First-principles data

DFT (r2SCAN) run on Zn2SiO4 in R-3, (21-31) surface finished: surface energy per unit area = 1.08 J/m2
r²SCAN, with independent particles run on BaIr2B2 in Fddd finished: film extinction coefficient at 248 nm = 1.68, thin-film refractive index (n) at λ = 248 nm = 2.12
DFT (r2SCAN) run on orthorhombic perovskite strontium hafnium oxide in Pnma finished: formation energy from the elements = -3.65 eV atom⁻¹; vs experiment: formation enthalpy = -1784 kJ/mol, or -3.697 eV/atom (298 K, Kubaschewski's thermochemical tables)
DFT (r2SCAN) run on Ti4GaN2 in Cmcm finished: calculated density = 5.56 g/cm3, energy above the lowest-energy combination of other phases = 31 meV/atom, crystal binding energy relative to isolated atoms = 5.83 eV atom⁻¹, density of states at the Fermi energy = 0.43 per eV per atom
DFT (r2SCAN) run on Tb3Pd4As4 in Immm finished: calculated density = 9.66 g/cm3, energy above the lowest-energy combination of other phases = 26 meV/atom, density of states at the Fermi energy = 0.27 per eV per atom
DFT (r2SCAN) run on Ba2ScHfO6 in Fm-3m finished: √⟨v_F²⟩ = 2.25 10⁵ m/s, plasma frequency along the a axis = 1.97 eV, plasma frequency along the b axis = 1.97 eV, ωp,c = 1.97 eV
Meep, on r²SCAN+rVV10 with the gap of HSE06 run on orthorhombic ZnSnN2 in Pna21 finished: wire-grid polarizer extinction ratio at 193 nm = 35.6 dB, wire grid polarizer transmission (193 nm) = 27 %
r²SCAN+rVV10 run on TlBaSn2O6 in Fm-3m finished: calculated density = 8.22 g/cm3, energy above the lowest-energy combination of other phases = 124 meV/atom, crystal binding energy relative to isolated atoms = 4.73 eV atom⁻¹, density of states at the Fermi energy = 0.18 per eV per atom
TASK run on InSiPSe in R3m finished: computed bandgap energy = 1.16 eV
DFT (r2SCAN) run on NaIn2GaF6 in Fm-3m finished: formation energy from the elements = -2.51 eV atom⁻¹
r²SCAN+U run on Ba2MnTiO6 in Fm-3m finished: formation energy from the elements = -2.92 eV atom⁻¹
r²SCAN+rVV10 run on SbSF in P21/c finished: magnetic moment per atom = 0.00 μ_B/atom
r²SCAN+U run on CoCrB2O6 in C2/c finished: computed smallest direct band-gap energy Eg,dir = 2.34 eV
phonons at Γ and the response to a field (r²SCAN) run on 2H-LiTaSe2, temperature: 300, bands: hse06, carriers: holes, doping: 19 finished: static relative permittivity supplied to AMSET = 15.2, polar phonon effective energy ħω_eff = 44 meV
DFT (r2SCAN) run on AlCr2Te4(111) in Fd-3m finished: surface energy per unit area = 0.44 J/m2
DFT (r2SCAN) run on Ge3Sb4Se9S3 in R3c finished: compression modulus = 25 GPa
r²SCAN, from the Fermi surface run on HoScNi in Pnma finished: average plasma frequency ωp = 2.45 eV
DFT (r2SCAN) run on Ba2Ni2Cu in R-3m, spin-orbit: if heavy finished: r2SCAN logarithmically averaged phonon energy ħω_log, with the spin-orbit coupling correction if any = 7.7 meV, product λ⟨ω²⟩ of EPC constant and mean square phonon frequency = 27 meV²
DFT (r2SCAN) run on Ag2CdSiS4 in I-42m finished: compression modulus = 64 GPa
DFT (r2SCAN) run on Cu5Zn3Al3 in P3m1 finished: shear elastic modulus = 55 GPa, elastic modulus = 145 GPa
r²SCAN+rVV10 run on CsIn2SbAs in Pmmn finished: calculated density = 5.50 g/cm3, energy above the lowest-energy combination of other phases = 53 meV/atom, crystal binding energy relative to isolated atoms = 2.80 eV atom⁻¹, density of states at the Fermi energy = 0.15 per eV per atom
isotropic Eliashberg theory in r²SCAN run on Sc8CO7 in Fm-3m, spin-orbit: if heavy finished: r2SCAN-based isotropic Migdal–Eliashberg critical temperature corrected for spin-orbit interaction where applicable = 5.8 K
DFT (r2SCAN) run on Ag2SeO3 in P21/c finished: ε∞ (r2SCAN) = 4.70
DFT (r2SCAN) run on Y2Bi2O7 in P21 finished: static k value = 23.1